Calculated properties

r2SCAN run on As1 Co4 Ge3 (space group Pm, monoclinic) finished: site magnetic moment (max.) = 0.91 μ_B, magnetic polarization J = 0.00 T, absolute spin polarisation at the Fermi level = 0.00 %
r2SCAN run on intermetallic Co2Ir3Zn3 (space group P-6m2, hexagonal) finished: site magnetic moment (max.) = 2.15 μ_B, magnetic polarization J = 0.60 T, absolute spin polarisation at the Fermi level = 26 %, energy advantage of parallel spin alignment over the best alternative arrangement = 14 meV per magnetic atom
r2SCAN run on Hf1 Lu14 O48 Rh1 W8 (space group P2, monoclinic) (remark: the magnetic order is undecided) finished: site magnetic moment (max.) = 2.09 μ_B, magnetic polarization J = 0.04 T, energy advantage of parallel spin alignment over the best alternative arrangement = -1 meV per magnetic atom
r2SCAN run on VNi3 (space group P63/mmc) finished: site magnetic moment (max.) = 0.51 μ_B, magnetic polarization J = 0.00 T, absolute spin polarisation at the Fermi level = 0.00 %, energy advantage of parallel spin alignment over the best alternative arrangement = -7 meV per magnetic atom
r2SCAN run on lanthanum scandium germanide LaScGe (space group Pnma, orthorhombic) finished: site magnetic moment (max.) = 0.54 μ_B, magnetic polarization J = 0.28 T, absolute spin polarisation at the Fermi level = 18 %, energy advantage of parallel spin alignment over the best alternative arrangement = 26 meV per magnetic atom
r2SCAN run on Co4IrPt4 (space group Cmcm) finished: site magnetic moment (max.) = 2.20 μ_B, magnetic polarization J = 1.01 T, absolute spin polarisation at the Fermi level = 45 %, energy advantage of parallel spin alignment over the best alternative arrangement = 36 meV per magnetic atom
r2SCAN run on Co2WN3 (space group Cmc21) finished: site magnetic moment (max.) = 2.00 μ_B, magnetic polarization J = 0.35 T, absolute spin polarisation at the Fermi level = 9 %, energy advantage of parallel spin alignment over the best alternative arrangement = -29 meV per magnetic atom
r2SCAN run on manganese aluminum tin antimonide Mn4AlSn2Sb2 (space group P2/m, monoclinic) finished: site magnetic moment (max.) = 3.89 μ_B, magnetic polarization J = 0.00 T, absolute spin polarisation at the Fermi level = 0.00 %
r2SCAN run on iron nickel nitride FeNi7N (space group Pmma, orthorhombic) (remark: the magnetic order is undecided) finished: site magnetic moment (max.) = 3.27 μ_B, magnetic polarization J = 0.00 T, absolute spin polarisation at the Fermi level = 0.00 %, energy advantage of parallel spin alignment over the best alternative arrangement = -2 meV per magnetic atom
r2SCAN run on intermetallic Mn2FeOs5 (space group Amm2, orthorhombic) finished: site magnetic moment (max.) = 2.91 μ_B, magnetic polarization J = 0.14 T, absolute spin polarisation at the Fermi level = 17 %
r2SCAN run on La2Ir2O7 (space group Cmc21) (remark: the magnetic order is undecided) finished: site magnetic moment (max.) = 0.43 μ_B, magnetic polarization J = 0.12 T, absolute spin polarisation at the Fermi level = 43 %, energy advantage of parallel spin alignment over the best alternative arrangement = 1 meV per magnetic atom
r2SCAN run on lanthanum thorium protactinium sulfide La2Th6PaS10 (space group C2/m, monoclinic) finished: site magnetic moment (max.) = 0.96 μ_B, magnetic polarization J = 0.00 T, absolute spin polarisation at the Fermi level = 0.00 %, energy advantage of parallel spin alignment over the best alternative arrangement = -19 meV per magnetic atom
r2SCAN run on manganese disilicide (MnSi2) (space group P6_222, hexagonal) (remark: the magnetic order is undecided) finished: site magnetic moment (max.) = 1.17 μ_B, magnetic polarization J = 0.34 T, absolute spin polarisation at the Fermi level = 100 %, energy advantage of parallel spin alignment over the best alternative arrangement = 1 meV per magnetic atom
r2SCAN run on intermetallic MnFe3Co4 (space group R-3m, rhombohedral) finished: site magnetic moment (max.) = 3.37 μ_B, magnetic polarization J = 2.37 T, absolute spin polarisation at the Fermi level = 64 %, energy advantage of parallel spin alignment over the best alternative arrangement = 19 meV per magnetic atom
r2SCAN run on vanadium nickel oxide V3NiO (space group Cmcm, orthorhombic) finished: site magnetic moment (max.) = 1.21 μ_B, magnetic polarization J = 0.00 T, absolute spin polarisation at the Fermi level = 0.00 %, energy advantage of parallel spin alignment over the best alternative arrangement = -34 meV per magnetic atom
r2SCAN run on zirconium (Zr) (space group I4/mcm, tetragonal) finished: site magnetic moment (max.) = 0.32 μ_B, magnetic polarization J = 0.00 T, absolute spin polarisation at the Fermi level = 0.00 %, energy advantage of parallel spin alignment over the best alternative arrangement = -13 meV per magnetic atom
HSE06 run on AuGa24B7N32 (space group P1) (remark: the magnetic order is undecided) finished: site magnetic moment (max.) = 0.41 μ_B, magnetic polarization J = 0.03 T
r2SCAN run on Ni3S4 (space group Fd-3m) finished: site magnetic moment (max.) = 0.47 μ_B, magnetic polarization J = 0.03 T, absolute spin polarisation at the Fermi level = 60 %
r2SCAN+U+rVV10 run on vanadium oxide V4O9 (space group C2/m, monoclinic) (remark: the magnetic order is undecided) finished: site magnetic moment (max.) = 0.72 μ_B, magnetic polarization J = 0.15 T, absolute spin polarisation at the Fermi level = 100 %, energy advantage of parallel spin alignment over the best alternative arrangement = 0.0 meV per magnetic atom
r2SCAN run on C14 Ti2Ni3Si finished: site magnetic moment (max.) = 0.57 μ_B, magnetic polarization J = 0.26 T, absolute spin polarisation at the Fermi level = 42 %, energy advantage of parallel spin alignment over the best alternative arrangement = 5 meV per magnetic atom
r2SCAN run on scandium titanium cobalt silicide ScTiCo2Si2 (space group P2_1/m, monoclinic) finished: site magnetic moment (max.) = 0.91 μ_B, magnetic polarization J = 0.01 T, absolute spin polarisation at the Fermi level = 10 %
r2SCAN run on intermetallic ScNi5 (space group F-43m, cubic) finished: site magnetic moment (max.) = 0.86 μ_B, magnetic polarization J = 0.36 T, absolute spin polarisation at the Fermi level = 79 %, energy advantage of parallel spin alignment over the best alternative arrangement = 16 meV per magnetic atom
r2SCAN run on sodium yttrium carbide NaY11C6 (space group P3m1, trigonal) (remark: the magnetic order is undecided) finished: site magnetic moment (max.) = 0.09 μ_B, magnetic polarization J = 0.06 T, absolute spin polarisation at the Fermi level = 1 %
r2SCAN+rVV10 run on lanthanum rhodium telluride La4RhTe3 (space group P2/c, monoclinic) (remark: the magnetic order is undecided) finished: site magnetic moment (max.) = 0.08 μ_B, magnetic polarization J = 0.04 T, absolute spin polarisation at the Fermi level = 39 %, energy advantage of parallel spin alignment over the best alternative arrangement = 4 meV per magnetic atom
r2SCAN+U run on perovskite CaCrO3 finished: site magnetic moment (max.) = 1.63 μ_B, magnetic polarization J = 0.00 T, energy advantage of parallel spin alignment over the best alternative arrangement = -27 meV per magnetic atom; vs experimental value: ordered moment 1.2 μB (perovskite, for Cr, quoted experimental value)
r2SCAN run on V6Cu7Al (space group C2/m) finished: site magnetic moment (max.) = 1.41 μ_B, magnetic polarization J = 0.00 T, absolute spin polarisation at the Fermi level = 0.00 %, energy advantage of parallel spin alignment over the best alternative arrangement = -54 meV per magnetic atom
r2SCAN run on B9 Mn8 Si2 V1 (space group Cmcm, orthorhombic) (remark: the magnetic order is undecided) finished: site magnetic moment (max.) = 2.28 μ_B, magnetic polarization J = 0.00 T, absolute spin polarisation at the Fermi level = 0.00 %, energy advantage of parallel spin alignment over the best alternative arrangement = -16 meV per magnetic atom
r2SCAN+rVV10 run on Cs1 Gd1 Lu1 O4 Rb1 (space group P2/m, monoclinic) finished: site magnetic moment (max.) = 6.86 μ_B, magnetic polarization J = 0.00 T, energy advantage of parallel spin alignment over the best alternative arrangement = -2 meV per magnetic atom
r2SCAN+U run on nickel rhodium oxide NiRh3O8 (space group Fmmm, orthorhombic) (remark: the magnetic order is undecided) finished: site magnetic moment (max.) = 1.37 μ_B, magnetic polarization J = 0.28 T, absolute spin polarisation at the Fermi level = 46 %, energy advantage of parallel spin alignment over the best alternative arrangement = 4 meV per magnetic atom
r2SCAN+U run on silver chromium oxide Ag11Cr6O24 (space group C2/m, monoclinic) (remark: the magnetic order is undecided) finished: site magnetic moment (max.) = 0.16 μ_B, magnetic polarization J = 0.02 T, absolute spin polarisation at the Fermi level = 44 %, energy advantage of parallel spin alignment over the best alternative arrangement = -1 meV per magnetic atom
r2SCAN run on Y17Ga6CmO36 (space group Cm, monoclinic) (remark: the magnetic order is undecided) finished: site magnetic moment (max.) = 6.36 μ_B, magnetic polarization J = 0.10 T, energy advantage of parallel spin alignment over the best alternative arrangement = 0.0 meV per magnetic atom
r2SCAN run on titanium cobalt aluminum silicide Ti2CoAl2Si (space group Cmcm, orthorhombic) finished: site magnetic moment (max.) = 0.96 μ_B, magnetic polarization J = 0.35 T, absolute spin polarisation at the Fermi level = 4 %, energy advantage of parallel spin alignment over the best alternative arrangement = 31 meV per magnetic atom